[HSE06 hybrid DFT] ZnN6 [C2]: cell volume per atom = 15 Å³/atom
[HSE06 hybrid DFT] β-ZrSi [Cmcm], +2.4% uniaxial strain along [010]: cell volume per atom = 18 Å³/atom [experimental value: unstrained ZrSi (Cmcm): volume = 17.49 Å³/atom (diffraction)]
[DFT (PBEsol)] SbTe [I4/mmm]: cell volume per atom = 31 Å³/atom
[AM05] TaHfSi2O7 [C2]: cell volume per atom = 12 Å³/atom